Simulation summary

Compound, Symmetry, Method, Remark, Result, observed
Nb2Sb3S4F, "P-6m2, hexagonal", vdW-DF-cx, -, magnetic moment 0.00 μB per atom, -
Ca3PbTi4O12, Pm, r²SCAN+rVV10, -, volume 11.4 Å³ per atom, -
Sc2PtAuSb2, "P-4m2, tetragonal", r2SCAN, -, volume 22.3 Å³ per atom, -
Rh2Te3, "R-3c, rhombohedral", "PBEsol, Reuss's bound at 300 K", -, Reuss bulk modulus at 300 K by PBEsol 105 GPa, -
NaBaOs4P4, Cmmm, r2SCAN, -, volume 19.5 Å³ per atom, -
Cs2Sn(OH)6, "R-3, rhombohedral", r²SCAN+rVV10, -, formation energy -1.47 eV per atom, -
Ca2HgGa, "Fm-3m, cubic", "isotropic Eliashberg theory in PBEsol, with spin-orbit coupling", -, "superconducting temperature by isotropic Eliashberg theory, with spin-orbit coupling 0.5 K", -
LaRh2Ge2, "I4/mmm, tetragonal", PBEsol, -, density 8.94 g/cm³; states at Fermi level 0.55 per eV per atom, -
Ra4AuHgSb2, "P4/mmm, tetragonal", "the learned potential PET-MAD, at its own relaxed structure and not DFT's", -, "volume in a learned potential, at its own relaxed structure 40.63 Å³ per atom; formation energy in a learned potential, at its own relaxed structures -0.846 eV per atom", -
filled skutterudite CeFe4P12, "Im-3, cubic", r2SCAN, -, magnetic moment 0.00 μB per atom, -
ordered PtSe0.5S0.5, "P-4m2, tetragonal", "r²SCAN, of the electrons alone, at long wavelengths", -, refractive index 3.680; birefringence 0.825, -
Ba2Ga3SnH3, "P3m1, trigonal", PBE, -, volume 20.8 Å³ per atom, -
Li2Al2SiS6, "Cc, monoclinic", HSE06, -, computed least direct gap 4.50 eV, -
KHoTi2O6, "Pmn21, orthorhombic", HSE06, 4f levels left out, computed band gap 3.90 eV, -
Li2PbSnF6, R3m, r2SCAN, -, magnetic moment 0.00 μB per atom, -
LiBaP, P4/nmm, time-dependent LDA, -, main peak of electron energy loss by TDDFT 22.0 eV, -
TaNbO4Br2, "Cm, monoclinic", HSE06+D3, -, computed least direct gap 2.93 eV; density 5.82 g/cm³; energy above competing phases 48 meV/atom, -
Pt2ZrSe6, P-3m1, r²SCAN+rVV10, -, volume 22.6 Å³ per atom, -
Cs3PtH3, "P4/mmm, tetragonal", r²SCAN+rVV10, -, density 5.25 g/cm³; energy above competing phases 24 meV/atom; cohesive energy 2.56 eV/atom, -
Li3AuS2, "Ibam, orthorhombic", an optimally tuned hybrid with spin-orbit coupling, -, computed band gap 3.28 eV, -
B4 magnesium sulfide, -, r2SCAN, -, volume 22.7 Å³ per atom, MgS (Fm-3m): volume 17.61 Å³/atom (diffraction)
VOsP, Pnma, r2SCAN, -, magnetic moment 0.00 μB per atom, -
Al2TeSe4, I4/m, r²SCAN+rVV10, -, density 4.56 g/cm³; energy above competing phases -6 meV/atom; cohesive energy 3.69 eV/atom, -
BaPt5, "P6/mmm, hexagonal", r2SCAN, -, volume 19.4 Å³ per atom, -